GGA-PBEsol run on Mg4AuTl (I422) finished: atomic volume = 22 Å3/atom
r²SCAN run on La2OTe2 (Ibam) finished: atomic volume = 28 Å3/atom
WC run on Pt4Mo (I4/m), (001) biaxial strain, ε∥ = +1%, ε⊥ = 0 finished: D(E) averaged from about 0.2 eV below to about 0.2 eV above EF = 0.951 states/eV per atom
HSE run on AlCuYCa (F-43m), lattice fixed to that of CaYCuGa finished: lowest zone-center optical phonon frequency (negative if imaginary) = 76.44 cm-1
r²SCAN run on AlGa5As6 (P3m1) finished: crystallographic density Dx = 5.013 g/cm³, mean nearest-neighbour (NN) spacing = 2.452 Å, a = 3.996 Å, c lattice constant = 19.76 Å, mean As-site bond distance (CN = 4) = 2.455 Å
PET-MAD-S 1.6 (machine-learned potential) run on GaCuPdIr (F-43m), -1% isotropic strain within the (001) plane finished: atomic volume = 13 Å3/atom
GGA-PBEsol run on Fr2MoAgBr6 (Fm-3m) finished: total magnetic moment per atom = 0.3 μ_B/atom
r²SCAN run on Al3InN4 (Amm2), ε_[100] = -0.8%, uniaxial finished: a = 3.167 Å, b-axis lattice constant = 6.415 Å, c lattice constant = 9.119 Å, crystallographic density Dx = 4.514 g/cm³, mean nearest-neighbour (NN) spacing = 1.915 Å, distance from aluminum to the closest atom in its first coordination shell = 1.851 Å
HSE run on GaMn2AgSe4 (I-42m), lattice fixed to that of AgCd2GaSe4 finished: maximum atom-resolved spin moment = 4.622 Bohr magnetons
HSE06+D3(BJ) run on C2HgN2 (I-42d) finished: atomic volume = 20 Å3/atom [experiment: volume 20.90 Å³/atom (diffraction)]
revM11 run on ZnPb3S2Se2 (R3m), lattice fixed to that of Pb3CdS2Se2 finished: calculated smallest direct gap = 5.804 eV
evGW0@PBEsol run on BiLi2Rb4Sb (Amm2), uniaxially strained by +3% along [001], zero transverse strain finished: calculated bandgap = 1.1 eV
r²SCAN run on Ga3AlSe4 (C2) finished: lowest zone-center optical phonon frequency (negative if imaginary) = -102.0 cm-1, one-third of the trace of the high-frequency dielectric tensor = 8.931, directionally averaged long-wavelength refractive index = 2.989
GGA-PBEsol run on TiCs2Br5I (I4mm), (110) biaxial strain, ε∥ = +1%, ε⊥ = 0 finished: elastic strain energy = 0.507 meV/atom, mean in-plane stress σ∥ (positive = tensile) = 0.226 GPa
rev-vdW-DF2 run on Al2PtMo (P4/mmm) finished: D(E) averaged from about 0.2 eV below to about 0.2 eV above EF = 0.657 states/eV per atom, mean Fermi speed = 3.752 10⁵ m/s
HSE run on 2H-AlP, +0.8% isotropic strain within the (0001) plane finished: calculated smallest direct gap = 3.112 eV [experiment: unstrained AlP (F-43m): smallest direct gap 3.62 eV]
PBEsol+DMFT run on Nb2Ba2Se2OF2 (I4/mmm) finished: maximum long-time d-shell magnetic moment in the paramagnetic phase = 0.573 Bohr magnetons, largest unscreened (instantaneous) d-shell local moment = 1.705 Bohr magnetons, ratio of the quasiparticle effective mass to the band mass = 1.576
GGA-PBEsol run on Nb2BSb (P63/mmc) finished: formation energy = -0.5 eV/atom
SevenNet-l3i5 (machine-learned potential) run on Zr2GeN (P6_3/mmc) finished: lowest zone-center optical phonon frequency (negative if imaginary) = 67.81 cm-1
r2SCAN+rVV10 run on Co4NiTa (F-43m) finished: formation energy = 0.0 eV/atom
GGA-PBEsol run on enargite-type Cu3PS4, +0.8% isotropic strain within the (001) plane finished: elastic strain energy = 1.186 meV/atom, mean in-plane stress σ∥ (positive = tensile) = 1.409 GPa
MS0 run on Nb2AlLuO8 (Cm) finished: atomic volume = 13 Å3/atom
HISS run on Sn2Rh (I4/mcm), +1% isotropic strain within the (001) plane finished: calculated bandgap = 0.0 eV [experiment: unstrained Sn2Rh (C16, I4/mcm): band gap 0 eV (a metal, no gap)]
B3PW91 run on SrPdO3 (P6322) finished: calculated smallest direct gap = 3.944 eV
HSE06+D3(BJ) run on ReTaHf2S4Se4 (C2/m) finished: D(E) averaged from about 0.4 eV below to about 0.4 eV above EF = 0.370 states/eV per atom
DD-PBE0+SOC run on Zn3CdBe2Te6 (P3m1), [1-100]–[11-20] shear strain: +3% finished: calculated smallest direct gap = 1.801 eV
r²SCAN run on NbW2HfSi4 (Pm) finished: crystallographic density Dx = 10.31 g/cm³, mean nearest-neighbour (NN) spacing = 2.545 Å, a = 4.892 Å, b-axis lattice constant = 4.034 Å, c lattice constant = 6.134 Å, ∠(a, c) of the conventional cell = 90.70 deg
r²SCAN run on AuSbTe (C2/c) finished: c lattice constant = 12.56 Å, crystallographic density Dx = 8.690 g/cm³, mean nearest-neighbour (NN) spacing = 2.715 Å, ∠(a, c) of the conventional cell = 105.9 deg [experiment: a = 11.956, b = 4.483, c = 12.341 Å (295 K, powder X-ray diffraction, on the paper's own axes)]
HISS+SOC run on Ga3RuCaLi (R3m), +0.75% isotropic strain within the (0001) plane finished: D(E) averaged from about 0.2 eV below to about 0.2 eV above EF = 0.393 states/eV per atom, elastic strain energy = 0.937 meV/atom, mean in-plane stress σ∥ (positive = tensile) = 1.089 GPa
r2SCAN+rVV10 run on Fe2C (I4/mcm) finished: D(E) averaged from about 0.2 eV below to about 0.2 eV above EF = 0.677 states/eV per atom, spin polarization P close to the Fermi level = -15.51 %, maximum atom-resolved spin moment = 2.325 Bohr magnetons
PET-OMat-S (machine-learned potential) run on LiNaRb2Te2 (P-4m2) finished: atomic volume = 36 Å3/atom
r2SCAN+D3(BJ) run on MgSiO3 (Ibam) finished: one-third of the trace of the high-frequency dielectric tensor = 2.292, directionally averaged long-wavelength refractive index = 1.514 [experiment: MgSiO3 (Pbca): electronic permittivity 2.69 (along b, 60 K, polarised infrared reflectance); MgSiO3 (clinoenstatite, P21/c): refractive index 1.66 (at 589 nm)]